DFT results

Within optB88-vdW, the (010) surface of In3GaAs2Sb2 (Cm) (8.8 Å film) (remark: doubtful: it includes the strain energy of another functional's geometry) is found to have a surface energy σ of 0.53 J/m². Within MACE-MPA-0 (machine-learned potential), TaNb5O15 (P1) is found to have a ΔE$_{f}$ of -2.71 eV/atom. trigonal CoCu (P$\bar{3}$m1, no. 164) was studied in MACE-MPA-0 (machine-learned potential), where its K$_{0}$ equals 159 GPa. Within PET-OMat-S (machine-learned potential), tetragonal Co$_{2}$NiCu$_{2}$Al$_{5}$ (P4mm, no. 99) is found to have a K$_{0}$ of 143 GPa. The (100) surface of Co3Cu (I4/mmm) (7.0 Å film) was studied in MEAM (force field), where its surface energy σ equals 1.89 J/m². A neutral oxygen-site vacancy ($\mathrm{V_{O}}$) (next to 1 Ti) in monoclinic HfGeZrTiO$_{8}$ (C2, no. 5) (24 atoms per supercell, pure elements as reference) was studied in MACE-MPA-0 (machine-learned potential), where its defect formation energy equals 5.14 eV. Within GGA-PBEsol, hexagonal HfMoN$_{2}$ (P$\bar{6}$m2, no. 187) is found to have a lattice parameter a of 3.605 Å and a c-axis length of 4.385 Å. Copper substituting for cadmium ($\mathrm{Cu_{Cd}}$) in orthorhombic CdInAlO$_{4}$ (Imma, no. 74) (1 in every 4 substituted) was studied in GGA-PBE, where its energy of substitution equals 1.88 eV. Within GGA-PBEsol, the tetragonal SrCdSi$_{3}$ (100) surface (I4mm, no. 107) (7.0-Å-thick slab) (remark: doubtful) is found to have a D(E) averaged from about 0.2 eV below to about 0.2 eV above E$_{F}$ of 0.351 states/eV per atom. monoclinic AlNbTe$_{4}$ (P2/m, no. 10) was studied in DFT-LDA, where its D(E) averaged from about 0.2 eV below to about 0.2 eV above E$_{F}$ equals 0.422 states/eV per atom. Within GGA-PBE, a neutral nickel-on-manganese antisite defect ($\mathrm{Ni_{Mn}}$) in cubic MnNi$_{2}$In (Fm$\bar{3}$m, no. 225) (32-atom host supercell) is found to have an average outward breathing displacement of the defect's nearest neighbours of -0.011 Å and a maximum change in position of a host atom of 0.023 Å. hexagonal HfSiC$_{2}$ (P6$_{3}$mc, no. 186) was studied in DFT-LDA (remark: doubtful: it includes the strain energy of another functional's geometry), where its ΔE$_{f}$ equals -0.04 eV/atom. Within r2SCANh, indium substituting for tin ($\mathrm{In_{Sn}}$) (site 1 of 4) in trigonal Sn$_{4}$Ge$_{2}$SeTe$_{5}$ (P3m1, no. 156) (1 in every 12 substituted) is found to have a calculated width of the largest electronic gap close to E$_{F}$ of 0.202 eV and a calculated E$_{LUMO}$ − E$_{HOMO}$ of 0.000 eV. Within GGA-PBE, YAlO3 (R32) is found to have a stiffness matrix element C44 of 69.01 GPa, a maximum phonon frequency at Γ (simulation cell) of 679.5 cm⁻¹, a Poisson's ratio ν$_{H}$ in the Hill approximation of 0.312, a longitudinal sound velocity v$_{l}$ (polycrystalline) of 7.593 km/s, a transverse elastic wave velocity in the polycrystal of 3.972 km/s and a Debye characteristic temperature from elastic data of 583.7 K. Experimentally, YAlO3 (Pnma) has a longitudinal speed of sound of 8.13 km/s (at room temperature, from the elastic moduli and density). Experimentally, YAlO3 (perovskite structure, Pnma) has a transverse speed of sound of 4.57 km/s (polycrystal). A 2D sheet of rhombohedral MnBi$_{2}$Te$_{4}$ (R$\bar{3}$m, no. 166) (number of layers: 2) was studied in vdW-DF-cx, where its calculated VBM–CBM gap equals 0.71 eV. Measurements on MnBi2Te4 (R-3m) find a band gap of 0.06 eV (film, 2 layers, 7 eV laser ARPES). Within PBE0@PBE, the (010) facet of alumotantite (AlTaO$_{4}$) (17.1-Å-thick slab) is found to have a VBM depth below vacuum of 8.65 eV. A 2D sheet of orthorhombic MoSSe (Pnma, no. 62) (number of layers: 3) was studied in DFT-LDA, where its electron affinity equals 4.36 eV. the trigonal AuInTe$_{2}$ (11$\bar{2}$0) surface (P3m1, no. 156) (6.8-Å-thick slab) was studied in GGA-PBEsol, where its average nearest-neighbor distance ⟨d$_{NN}$⟩ equals 2.738 Å, its slab thickness d between the centres of the outermost atoms equals 5.182 Å and its min. internuclear distance equals 2.660 Å. A 2D sheet of Sn$_{2}$Pt$_{2}$S$_{4}$TeSe$_{3}$ was studied in rev-vdW-DF2 (remark: doubtful), where its electron affinity equals 4.89 eV. Within r²SCAN, titanium substituting for zirconium ($\mathrm{Ti_{Zr}}$) in C15 ZrMo$_{2}$ (1 in every 8 substituted) is found to have a D(E) averaged from about 0.4 eV below to about 0.4 eV above E$_{F}$ of 0.585 states/eV per atom. Tellurium substituting for selenium ($\mathrm{Te_{Se}}$) (site 3 of 5) in trigonal Cd$_{6}$SSe$_{5}$ (P3m1, no. 156) (1 in every 15 substituted) was studied in optB88-vdW, where its energy of substitution equals 0.61 eV. tetragonal Sr$_{2}$TiRuO$_{6}$ (P4/mmm, no. 123) was studied in SevenNet-l3i5 (machine-learned potential), where its atomic volume equals 12.4 Å³ per atom. A 2D sheet of hexagonal BN (P$\bar{6}$m2, no. 187) (1 ML) was studied in DFT-LDA, where its energy of cleavage equals 0.16 J/m². Within GGA-PBE, Zn4Se3S (P-43m) is found to have a maximum phonon frequency at Γ (simulation cell) of 268.8 cm⁻¹ and an energy of mixing ΔE$_{mix}$ (reference states: ZnS and ZnSe, both in space group F$\bar{4}$3m) of 7.342 meV atom⁻¹. tetragonal NbPO$_{5}$ (P4/nmm, no. 129) was studied in r2SCAN+rVV10, where its calculated VBM–CBM gap equals 3.66 eV. Within LAK, a neutral tin-on-silicon antisite defect ($\mathrm{Sn_{Si}}$) in cubic SnSi$_{3}$Ge$_{4}$ (P$\bar{4}$3m, no. 215) (32-atom host supercell) is found to have a calculated width of the largest electronic gap close to E$_{F}$ of 0.748 eV and a calculated E$_{LUMO}$ − E$_{HOMO}$ of 0.748 eV. tetragonal Th$_{2}$SiGeO$_{8}$ (I$\bar{4}$m2, no. 119) was studied in r²SCAN, where its longitudinal sound velocity v$_{l}$ (polycrystalline) equals 6.019 km/s, its transverse elastic wave velocity in the polycrystal equals 2.892 km/s and its Debye characteristic temperature from elastic data equals 402.2 K. Within GGA-PBE, Sc2O3 (Pbcn) is found to have an atomic volume of 11.6 Å³ per atom. Experiment gives Sc2O3 (Ia-3) a volume of 11.80 Å³/atom (diffraction). the tetragonal rutile SnO$_{2}$ (001) surface (4.8-Å-thick slab) was studied in PET-OMat-S (machine-learned potential), where its surface energy σ equals 1.92 J/m². A sheet of Ge2SSe (Pmc21) (3 layers) was studied in HSE06@PBE (remark: doubtful), where its VBM depth below vacuum equals 4.65 eV. Experiment gives Ge2SSe (alloy, Pnma) an ionisation energy of 5.6 eV (XPS). rhombohedral GaAl$_{3}$AsSb$_{3}$ (R3m, no. 160) was studied in GGA-PBE, where its G$_{H}$ equals 30.48 GPa, its aggregate Young's modulus Y (VRH) equals 76.34 GPa, its stiffness matrix element C11 equals 96.25 GPa, its stiffness matrix element C12 equals 31.33 GPa, its stiffness matrix element C13 equals 25.61 GPa and its stiffness matrix element C33 equals 104.4 GPa. Be2CdZnTe2Se2 (Cm) was studied in GGA-PBEsol, where its average distance from Te to its 2 nearest neighbors equals 2.428 Å and its average distance from Se to its 2 nearest neighbors equals 2.324 Å.